At the HSE06 hybrid DFT level, TiPd7 in I4/mmm shows a volume of 15 Å³/atom.
According to r2SCAN meta-GGA, tetragonal NaBaNb2O6 in No. 123 has a volume of 13 Å³/atom.
According to HSE06 hybrid DFT, hexagonal La6InPbGe in No. 174 has a volume of 33 Å³/atom.
At the DFT-LDA level, Ga2SeS in R3m shows a volume of 22 Å³/atom.
At the PET-MAD-S 1.6 (machine-learned potential) level, orthorhombic RbAu2PSe4 in No. 23 shows a volume of 29 Å³/atom.
According to PET-OMat-S (machine-learned potential), L12 Ag3In has a volume of 19 Å³/atom. In the lab, it shows a volume of 17.79 Å³/atom (diffraction).
According to PET-OMat-S (machine-learned potential), tetragonal Zr8Ni in No. 139 has a volume of 21 Å³/atom.
According to r²SCAN+D3(BJ), orthorhombic InAlS3 in No. 36 has a volume of 22 Å³/atom.
At the r²SCAN+D3(BJ) level, monoclinic Ta2W3S8Se2 in No. 8 shows a volume of 19 Å³/atom.
According to r2SCAN meta-GGA, orthorhombic Fr2Cs2CuBr3 in No. 65 has a volume of 51 Å³/atom.
At the r2SCAN meta-GGA level, tetragonal CrPt4 in No. 87 shows a volume of 15 Å³/atom.
At the HSE06 hybrid DFT level, cubic Li4V4Os4Sn3Pb in No. 215 shows a volume of 15 Å³/atom.
At the MACE-MPA-0 (machine-learned potential) level, tetragonal PrAgSb2 in No. 129 shows a volume of 26 Å³/atom.
According to MACE-MPA-0 (machine-learned potential), monoclinic Ca4HfPtO8 in No. 10 has a volume of 13 Å³/atom.
According to r2SCAN meta-GGA, tetragonal HfTi2Si2 in No. 127 has a volume of 16 Å³/atom.
According to DFT (PBEsol), tetragonal VCo5Cu2 in No. 139 (remark: doubtful) has a volume of 11 Å³/atom.
According to HSE06 hybrid DFT, monoclinic PbCdOCl2 in No. 14 has a volume of 24 Å³/atom.
At the PET-OMat-S (machine-learned potential) level, hexagonal CsLuTe2 in No. 194 shows a volume of 39 Å³/atom.
According to PET-OMat-S (machine-learned potential), trigonal MgLaNi2P2 in No. 164 has a volume of 16 Å³/atom.
According to HSE06 hybrid DFT, orthorhombic RbMgAuTe2 in No. 67 has a volume of 35 Å³/atom.
According to PET-OMat-S (machine-learned potential), orthorhombic W3Mo2Ni in No. 38 has a volume of 15 Å³/atom.
According to r²SCAN+SOC, tetragonal Pt3AuZn2 in No. 123 has a volume of 15 Å³/atom.
According to r²SCAN+SOC, Ca3Pt4Si2 in C2/m has a volume of 20 Å³/atom.
At the MACE-MPA-0+D3(BJ) (machine-learned potential) level, Bi6Se2S4Te3 in Cm shows a volume of 29 Å³/atom.
At the r2SCAN meta-GGA level, Ag2CuAl2 in R-3m shows a volume of 15 Å³/atom.
According to HSE12s, tetragonal BaCuS2 in No. 123 has a volume of 24 Å³/atom.
According to PET-OMat-S (machine-learned potential), hexagonal Rh2Zn4GeSi in No. 187 has a volume of 15 Å³/atom.
At the SevenNet-l3i5 (machine-learned potential) level, trigonal Ba3Ta2TiO9 in No. 164 shows a volume of 14 Å³/atom.
At the AM05 level, cubic BaSnS3 in No. 221 shows a volume of 26 Å³/atom.
At the HSE03 level, orthorhombic CaTi2In2Ga2 in No. 44 shows a volume of 20 Å³/atom.
According to DFT (PBEsol), Ca2SnS4 in Pbam has a volume of 22 Å³/atom.
According to MACE-MPA-0 (machine-learned potential), rhombohedral Na2Sc2TiSn3O12 in No. 146 has a volume of 12 Å³/atom.